DFT results

[SevenNet-0 (machine-learned potential)] Mo3Ru2Ni (space group P-6m2) (remark: without LO-TO splitting): highest phonon wavenumber at q = 0 (without LO–TO splitting) = 219 cm-1
[PET-OMat-S (machine-learned potential)] NaGeCl3 (space group R3c, rhombohedral) (remark: without LO-TO splitting): highest phonon wavenumber at q = 0 (without LO–TO splitting) = 298 cm-1
[rVV10] TiAs2S6 (space group R3, rhombohedral) (remark: without LO-TO splitting): highest phonon wavenumber at q = 0 (without LO–TO splitting) = 371 cm-1
[r2SCAN meta-GGA] Ge3Si5 (space group R3m, rhombohedral), in the unit cell of Sn3Si5 (remark: without LO-TO splitting): highest phonon wavenumber at q = 0 (without LO–TO splitting) = 403 cm-1
[GGA-PBEsol] Mg5ZnO6 (space group P2/m, monoclinic) (remark: without LO-TO splitting): highest phonon wavenumber at q = 0 (without LO–TO splitting) = 627 cm-1
[GGA-PBEsol] MgCdZnSe3 (space group R3m, rhombohedral), in the unit cell of MgCdZnS3 (remark: without LO-TO splitting): highest phonon wavenumber at q = 0 (without LO–TO splitting) = 361 cm-1
[SG4] CaCu2 (space group Imma) (remark: without LO-TO splitting): highest phonon wavenumber at q = 0 (without LO–TO splitting) = 219 cm-1
[HSE06 hybrid DFT] ScNbO4 (space group C2/m), +2.4% biaxial strain in the (001) plane (remark: without LO-TO splitting): highest phonon wavenumber at q = 0 (without LO–TO splitting) = 878 cm-1
[SevenNet-0 (machine-learned potential)] NbVW (space group P-3m1, trigonal), shear strain of +3.6% between the [0001] and [1-100] directions (remark: without LO-TO splitting): highest phonon wavenumber at q = 0 (without LO–TO splitting) = 216 cm-1
[r²SCAN+D3(BJ)] HfZrSnS6 (space group Cm, monoclinic), biaxially strained by +2% in the (001) plane, cell otherwise fixed (remark: without LO-TO splitting): highest phonon wavenumber at q = 0 (without LO–TO splitting) = 331 cm-1
[GGA-PBEsol] SrSeF6 (space group C2/m) (remark: without LO-TO splitting): highest phonon wavenumber at q = 0 (without LO–TO splitting) = 568 cm-1
[optB88-vdW] 1T-NbTe2 (space group P-3m1), at 2 GPa (remark: without LO-TO splitting): highest phonon wavenumber at q = 0 (without LO–TO splitting) = 250 cm-1; vs observed: NbTe2 (monoclinic distorted 1T, C2/m) at ambient pressure: highest zone-centre phonon 254.1 cm⁻¹ (Raman spectroscopy)
[MACE-MPA-0+D3(BJ) (machine-learned potential)] Mo3S3Se2Te (space group Cm, monoclinic), +1.5% (001) biaxial strain (remark: without LO-TO splitting): highest phonon wavenumber at q = 0 (without LO–TO splitting) = 407 cm-1
[SevenNet-l3i5+D3(BJ) (machine-learned potential)] CuAu-ordered CuInS2, +1.5% (110) biaxial strain (remark: without LO-TO splitting): highest phonon wavenumber at q = 0 (without LO–TO splitting) = 298 cm-1; vs observed: unstrained CuInS2 (I-42d): highest zone-centre phonon 328 cm⁻¹ (infrared spectroscopy)
[N12] Rb2LiScF6 (space group Fm-3m), on the lattice of Rb2LiGaF6 (remark: without LO-TO splitting): highest phonon wavenumber at q = 0 (without LO–TO splitting) = 520 cm-1
[HSE06 hybrid DFT] Mg3RhGa2 (space group Immm, orthorhombic), under uniaxial strain of +2% in the [100] direction (remark: doubtful: it relaxed to a cell whose proportions differ from the given one's by over 8%; without LO-TO splitting): highest phonon wavenumber at q = 0 (without LO–TO splitting) = 289 cm-1